Simulation summary

compound & space group & case & theory & remark & calculated bandgap [eV] & measured \\
\hline
BaFe$_{2}$P$_{2}$ & I4/mmm & (101) slab, 3.6 Å film & GGA-PBEsol & doubtful: the gap is so narrow that the bands may be crossed or inverted & 0.02 & - \\
V$_{2}$Al$_{5}$ & P4/mbm & (100) slab, 4.5 Å film & GGA-PBE & - & 0.00 & - \\
ordered In$_{0.75}$Ga$_{0.25}$P & Cm & (010) slab, 6.1 Å film & r²SCAN & - & 0.87 & In0.75Ga0.25P (P63mc): band gap 1.6 eV (nanostructure, 10 K, photoluminescence assigned to band-to-band emission) \\
V$_{3}$GeN & Cmcm & (110) slab, 5.7 Å film & GGA-PBEsol & - & 0.00 & - \\